compound; symmetry; system; functional; result; observed
BaSrFe2Rh2P4; C222; -; optPBE-vdW; formation energy from the elements -0.90 eV atom⁻¹; -
Na3Br2Cl; Cmcm; -; TASK; electron effective mass m* 0.40 m₀; -
NiInSn; I4/mmm; -; WC; N(E) within ~0.2 eV of EF 0.412 states/eV per atom; -
YCuP2; I-4m2; -; DFT (r2SCAN); formation energy from the elements -0.93 eV atom⁻¹; -
RbAuI2; P6_3/mmc; -; DFT (PBEsol); electron effective mass m* 0.55 m₀; -
hcp cobalt; -; +3% shear strain between [1-100] and [0001]; DFT-LDA; "N(E) within ~0.2 eV of EF 0.825 states/eV per atom; ⟨vF⟩ 3.607 10⁵ m/s; degree of spin polarisation around EF -63.80 %; largest single-site spin moment (m_max) 1.606 Bohr magnetons; total energy per atom referenced to zero strain 3.408 meV/atom; shear component of the stress tensor 3.551 GPa"; unstrained Co (P63/mmc): ordered moment = 1.71 μB (powder, for Co)
Sc2Ag3; I4/mmm; -; SevenNet-0 (machine-learned potential); "elastic stiffness c44 28.00 GPa; Hill-averaged Poisson ratio 0.392"; -
Mg4ZnS4Se; R3m; -; DFT-LDA; direction-averaged hole mass mh (harmonic mean) 0.446 m₀; -